First-principles data

compound & space group & system & functional & remark & result & measured \\
\hline
beta-NaFeO2-type MgSiN$_{2}$ & - & (010)-oriented surface, film thickness 16.2 Å & HSE06@PBE & - & calculated smallest direct gap 4.508 eV & MgSiN2 (Pna21): smallest direct gap = 6.35 eV (film, optical transmittance) \\
Ge$_{4}$SnSiN$_{8}$ & R3m & - & DFT-r2SCAN & - & mean electronic relative permittivity 6.265; long-wavelength refractive index (mean over directions) 2.503 & - \\
FeMoSi$_{2}$ & P2$_{1}$ & (001)-oriented surface, film thickness 14.0 Å & MACE-MPA-0 (machine-learned potential) & - & surface energy 2.35 J/m2 & - \\
PtNi$_{2}$ & Immm & (001)-oriented surface, film thickness 11.6 Å & DFT-r2SCAN & - & density of states within about 0.2 eV of the Fermi level 1.185 states/eV per atom; spin polarisation near the Fermi level -72.39 %; largest spin moment on one atom 1.079 μB & - \\
LaYO$_{3}$ & P-3m1 & hafnium dopant on a lanthanum site (Hf$_{La}$), 1 in every 6 substituted & DFT-r2SCAN & - & lattice constant a 3.755 Å; lattice constant c 11.91 Å; mean distance from the doped site to its 7 nearest neighbours 2.230 Å; change in volume per atom -2.828 % & - \\
GeBi$_{2}$Te$_{4}$ & R-3m & - & vdW-DF-cx & - & calculated smallest direct gap 0.518 eV & band gap = 0.19 eV (trigonal) \\
Cd$_{2}$SSe & P3m1 & (11-20)-oriented surface, film thickness 4.2 Å & MS2 & - & ionization energy 6.19 eV & - \\
GaAl$_{2}$P$_{3}$ & Imm2 & (010)-oriented surface, film thickness 5.8 Å & DFT-PBEsol & - & surface energy 1.08 J/m2 & - \\
Pb$_{2}$AlNbO$_{6}$ & P4/mmm & - & DFT-PBEsol & - & volume 12.1 Å³/atom & - \\
NbS$_{2}$ & P6$_{3}$/mmc & 2D slab, thickness of 2 layers & LDA (VWN) & - & density of states within about 0.2 eV of the Fermi level 0.825 states/eV per atom & - \\
BiTeI & P6$_{3}$mc & 2D slab, thickness of 4 layers & rVV10 & - & mean electron effective mass 0.31 m_e & - \\
MgO & - & (110) film, about 10 Å thick, with Zn for the outermost Mg & DFT-PBEsol & - & mean distance to the nearest neighbour 2.061 Å; height between the outermost atoms 8.821 Å; distance from a replaced site to the nearest atom of the rest of the film 2.053 Å & - \\
TaWO$_{4}$ & Cmmm & (010)-oriented surface, film thickness 7.1 Å & DFT-PBEsol & doubtful & density of states within about 0.2 eV of the Fermi level 0.410 states/eV per atom & - \\
CoAg & P-6m2 & (11-20)-oriented surface, film thickness 5.4 Å & DFT-PBE & - & surface energy 1.03 J/m2 & - \\
Au$_{5}$CuSn$_{6}$ & P-3m1 & (10-10)-oriented surface, film thickness 7.5 Å & DFT-r2SCAN & - & work function 4.34 eV & - \\
ZrTiO$_{4}$ & I4$_{1}$/a & - & DFT-r2SCAN & doubtful: it includes the strain energy of another functional's geometry & energy of mixing from ZrO2 and TiO2 in the P42/nmc structure -59.58 meV/atom & - \\
ScIn$_{2}$AlO$_{6}$ & R3 & germanium dopant on an indium site (Ge$_{In}$) (site 1 of 2), 25% Ge substitution & DFT-PBEsol & - & calculated widest gap near the Fermi level 1.902 eV; calculated gap between filled and empty levels 0.000 eV & - \\
Ti$_{5}$V$_{3}$Si$_{8}$ & Cmmm & neutral titanium monovacancy (v$_{Ti}$) (site 1 of 3), cell size N$_{atoms}$ = 32 & DFT (LDA) & - & density of states within about 0.4 eV of the Fermi level 0.714 states/eV per atom & - \\
Cu$_{2}$O & Pn-3m & (111)-oriented surface, film thickness 7.5 Å & DFT-PBE & - & mean distance to the nearest neighbour 1.858 Å; distance between the film's outermost nuclei 6.273 Å; shortest distance between two atoms 1.838 Å & - \\
θ-Al$_{2}$Cu & - & - & DFT-PBEsol & - & formation energy -0.18 eV/atom & formation enthalpy = -9.75 kcal/mol (298 K) \\
NaBeSb & P63/mmc & neutral Sb vacancy, under -1.6% of biaxial strain in the (0001) plane, 24-atom cell & LDA (VWN) & - & calculated widest gap near the Fermi level 0.338 eV; calculated gap between filled and empty levels 0.000 eV & - \\
TaNbAsP & Imm2 & (010)-oriented surface, film thickness 5.1 Å & DFT-PBEsol & - & surface energy 2.86 J/m2 & - \\
Nb$_{3}$Sn & Pm-3m & (111)-oriented surface, film thickness 9.6 Å & DFT-PBEsol & - & work function 4.63 eV & - \\
rhombohedral LiNbO$_{3}$ & R3c & - & DFT-PBE & - & volume 10.9 Å³/atom & volume = 10.62 Å³/atom (diffraction) \\